Simulation summary

Q: What does r²SCAN+U give for Pb4BiFeTi4O15 in Cmm2?
A: The net magnetization is 0.00 μB per atom.

Q: What does r²SCAN give for TiRh2Cu in P42/mmc?
A: The G is 97 GPa and the elastic modulus is 253 GPa.

Q: What does r²SCAN+rVV10, without spin-orbit coupling, over all directions give for SiS2 in C2/c?
A: The average electron effective mass is 0.78 m0.

Q: What does r²SCAN give for Mn3GeC in Pm-3m?
A: The net magnetization is 0.00 μB per atom.

Q: What does Boltzmann equation in PET-MAD, on a structure that the potential relaxed and DFT didn't give for LiIn5Se8 in F-43m (temperature: 300)?
A: The off-diagonal fraction κOD/κL at room temperature (phonon Boltzmann transport, MLFF) is 10.00 %, the relative weight of the four-phonon channel in the scattering of phonons that carry heat, from MLIP-based Boltzmann transport at room temperature is 9.0 %, the phonon mean free path at 50% cumulative lattice thermal conductivity at room temperature (BTE, machine-learning potential) is 81.8 nm, the κph(300 K) along a from Boltzmann transport with a machine-learned force field is 2.14 W/m·K, the BTE-calculated LTC along the b axis at room temperature using a machine-learning force field (MLFF) is 2.14 W/m·K and the κph ∥ c (300 K, BTE, ML potential) is 2.14 W/m·K.

Q: What does r²SCAN give for Zn6Pd4Rh4Te in I4mm?
A: The volume is 14.7 Å^3/atom.

Q: What does r²SCAN give for a CaNa2Cl4(110) slab in Pbam?
A: The surface energy γ is 0.27 J m⁻².

Task: estimate the r²SCAN result for an IrMnHf2(331) slab in Fm-3m (NM calculation).
Answer: surface energy γ 2.78 J m⁻²

Task: estimate the r²SCAN result for Bi2Pt3K4 in P-62m.
Answer: volume 26.8 Å^3/atom

Q: What does G0W0 with spin-orbit coupling give for BeZn4HgTe6 in Cm?
A: The theoretical energy gap is 1.99 eV.

When La2O2Te (I4/mmm) is measured, the volume is 22.26 Å³/atom (diffraction).
Task: estimate the HSE06 result for La2O2Te in P-3m1.
Answer: volume 22.4 Å^3/atom

Task: estimate the r²SCAN result for ReTa in Pm-3m.
Answer: volume 16.2 Å^3/atom

Task: estimate the r²SCAN result for a Rh5FeSm2B2(201) slab in P4/mbm.
Answer: electron work function 3.41 eV

Q: What does HSE06 give for BaTe3O9 in Pnma?
A: The enthalpy of formation is -1.27 eV per atom.

Task: estimate the r²SCAN+rVV10 result for CdHg4Te5 in P21.
Answer: enthalpy of formation -0.19 eV per atom

Q: What does r²SCAN give for 4H-RuBaO3 in P63/mmc?
A: The bulk modulus is 109 GPa.